1. P [#38], ε_biax = -1% in the (001) plane: HSE06+D3(BJ) calculated Eg 1.49 eV; vs measured: unstrained P (orthorhombic black phosphorus (A17), Cmce): band gap 0.28 eV (optical spectroscopy)
2. Cd2GeS4 [#121]: r2SCAN+rVV10 calculated Eg 2.43 eV
3. Li2GeSe2Te [#44], ε_biax = -1.5% in the (001) plane: HSE06 calculated Eg 1.90 eV
4. Ta2CuCS2 [#156]: r²SCAN calculated Eg 0.00 eV
5. gamma′-Fe4N [#221]: HSE06 calculated Eg 0.00 eV
6. GaAl4As4Sb [Imm2]: vdW-DF3-opt1 calculated Eg 1.00 eV
7. Rb2LiRhBr6 [#164], uniaxially strained by +1% along [11-20]: DD-r2SCANH calculated Eg 4.25 eV
8. B1 CdS, +1% uniaxial deformation along [110], cell otherwise fixed: GW (G0W0 from r2SCAN) calculated Eg 1.19 eV; vs measured: unstrained CdS (P63mc): band gap 2.4 eV (bulk)
9. Ga2AlB2N5 [#160]: HSE06 calculated Eg 4.02 eV
10. W2V2CN3 [#65], keeping the Ti2V2CN3 lattice: HSE06 calculated Eg 0.00 eV
11. PdCu3 [#194]: HSE06 calculated Eg 0.00 eV; vs measured: PdCu3 (Fm-3m): band gap 0 eV (a metal, no gap)
12. Pt4P3N5 [#146]: HSE06 calculated Eg 1.05 eV
13. Rb4Br3I [#65]: GW (G0W0 from HSE06) calculated Eg 6.46 eV
14. CsNa2RhCl6 [#148], keeping the CsAg2RhCl6 lattice: HSE06 calculated Eg 3.75 eV
15. AgHg2GaS4 [I-42m], +1% biaxial strain in the (001) plane: HSE06 calculated Eg 1.17 eV
16. Sr2GeO4 [#40]: HSE06 calculated Eg 4.98 eV
17. wurtzite CdTe: HSE06 calculated Eg 1.56 eV; vs measured: CdTe (P63mc): band gap 1.47 eV (film, UV-Vis absorption)
18. InTe [#160], ε_biax = -3% in the (0001) plane: optB86b-vdW calculated Eg 0.65 eV; vs measured: unstrained InTe (tetragonal TlSe-type, I4/mcm): band gap 0.4 eV (77 K, scanning tunnelling spectroscopy)
19. InGa5Bi6 [#156], under an applied pressure of 4 GPa: rev-vdW-DF2 calculated Eg 0.00 eV
20. BaAu2SiTe3Se [#1], +1.6% uniaxial deformation along [100], cell otherwise fixed: DD-r2SCANH calculated Eg 1.78 eV
21. CrB-type VB: HSE06 calculated Eg 0.00 eV; vs measured: band gap 0 eV (metallic, no gap)
22. ZrTi2PdO [#140]: HSE06 calculated Eg 0.00 eV
23. AlInN2 [#115], uniaxially strained by +2% along [100]: WC calculated Eg 1.02 eV; vs measured: Al0.5In0.5N (alloy, wurtzite, P63mc): optical gap 2.56 eV (film, sputtered on sapphire, degenerate n-type 10^20-10^21 cm-3, Burstein-Moss shifted)
24. Mg4SnSe2Te3 [#160], ε_biax = +2% in the (0001) plane: HISS+SOC calculated Eg 0.48 eV
25. NaY2AgSe4 [#10], uniaxially strained by -2% along [010]: r2SCAN0 calculated Eg 3.35 eV
26. CrCuTe4 [P2/m], +1.5% biaxial strain in the (100) plane: HSEsol calculated Eg 0.00 eV
27. Mg3Pd3Zn2 [#71]: HSE06 (remark: doubtful: it relaxed to a cell whose proportions differ from the given one's by over 8%) calculated Eg 0.00 eV
28. Ca3PIBr2 [P4/mmm], on the lattice of Ca3AsIBr2: rMS-RPBEl calculated Eg 1.98 eV
29. Y2Ni3P4 [#115]: LAK calculated Eg 0.00 eV
30. Pb4GeTe5 [#71], keeping the Pb4SnTe5 lattice: OFR2 calculated Eg 0.74 eV
31. Pb3CdSSe3 [#44]: HSE12 calculated Eg 1.52 eV
32. HfTi2SiO8 [#35], under an applied pressure of 1.5 GPa: HSE06 calculated Eg 3.42 eV